Crystal, Symmetry, System, Functional, Volume per atom [Å^3/atom], experiment
trigonal Se, -, -2% biaxial strain in the (0001) plane, LDA, 22.2, unstrained Se (P3221): volume 27.10 Å³/atom (diffraction)
A15 V₃Ir, -, -, LDA, 12.9, volume 13.70 Å³/atom (diffraction)
Cs₂RbMn₃F₉, "P6₃/mmc, No. 194", -, PBE+U, 17.4, -
CdSnO₃, "C2/m, No. 12", -1% biaxial strain in the (010) plane, PBEsol, 13.8, -